beta-molybdenum digermanide; WC; V/N: 15 Å³/atom; vs experiment: MoGe2 (Pnma): volume = 15.65 Å³/atom (diffraction)
Mo4 Pd4 Ti3 V1 in Pmm2, No. 25; GGA-PBEsol; V/N: 15 Å³/atom
Cr2 O8 Pb1 Sr1 in I-4m2, No. 119; r²SCAN; V/N: 16 Å³/atom
Co6 Ni1 Ta2 V2 in P3m1, No. 156, -4.5% (0001) biaxial strain; GGA-PBEsol; V/N: 12 Å³/atom
Cu1 Mo1 P2 Se6 in C2/m, No. 12; rev-vdW-DF2; V/N: 22 Å³/atom
lanthanum monogermanide in F-43m, No. 216; PET-MAD-S 1.6 (machine-learned potential); V/N: 40 Å³/atom; vs experiment: LaGe (Cmcm): volume = 26.46 Å³/atom (diffraction)
Co4 Si3 Zn1 in R3, No. 146, -2.4% (0001) biaxial strain; GGA-PBEsol; V/N: 11 Å³/atom
S2 Se4 Ta1 Ti2 in Cm, No. 8, -0.5% (001) biaxial strain; rVV10; V/N: 22 Å³/atom
Ca3 In1 N1 Sb2 in Immm, No. 71; MACE-MPA-0 (machine-learned potential); V/N: 25 Å³/atom
Hf1 S6 Sn2 in C2/m, No. 12; rev-vdW-DF2; V/N: 23 Å³/atom
BaAg2IrF8 in P2/m, +3% biaxial strain in the (100) plane; SevenNet-0 (machine-learned potential); V/N: 17 Å³/atom
gold diantimonide in Fm-3m, No. 225; AM05; V/N: 26 Å³/atom; vs experiment: volume = 24.57 Å³/atom (diffraction)
Pd2 Ta5 in I4/mmm, No. 139; r²SCAN; V/N: 17 Å³/atom
PbCd2SeTe2 in I4/mmm; DFT-LDA; V/N: 27 Å³/atom
C<sub>7</sub>H<sub>9</sub>NO<sub>2</sub>S in P1, No. 1; SevenNet-0+D3(BJ) (machine-learned potential); V/N: 9 Å³/atom; vs experiment: volume = 10.14 Å³/atom (295 K, diffraction)
B2 Ni2 Y1 in Fddd, No. 70, -1% uniaxial deformation along [001]; GGA-PBEsol; V/N: 12 Å³/atom
Ag2 Br4 Cs1 Tl1 in I222, No. 23; DFT-LDA; V/N: 30 Å³/atom
Nb5 Ni1 Pt1 Ti1 in Pmm2, No. 25; SevenNet-0 (machine-learned potential); V/N: 17 Å³/atom
Hg1 O2 Zn1 in R-3m, No. 166; r²SCAN; V/N: 13 Å³/atom
C<sub>20</sub>H<sub>8</sub>S<sub>2</sub> in P2<sub>1</sub>/c, No. 14, external pressure of 6 GPa; HSE06+D3; V/N: 9 Å³/atom; vs experiment: C20H8S2 (P21/c) at ambient pressure: volume = 10.75 Å³/atom (173 K, diffraction)
NaCl-type tin(II) selenide, +0.75% (111) biaxial strain; rMS-RPBEl; V/N: 28 Å³/atom; vs experiment: unstrained SnSe (Fm-3m): volume = 27.27 Å³/atom (diffraction)
Al1 Co6 Mg5 in Immm, No. 71; HSE (remark: doubtful: the cell isn't fully relaxed); V/N: 16 Å³/atom
Bi2 Hf6 Hg1 in P-62m, No. 189; HSEsol; V/N: 22 Å³/atom
WSSe in P-6m2, -0.5% biaxial strain in the (0001) plane; GFN1-xTB (tight binding) (remark: doubtful: it relaxed to a cell whose proportions differ from the given one's by over 8%); V/N: 18 Å³/atom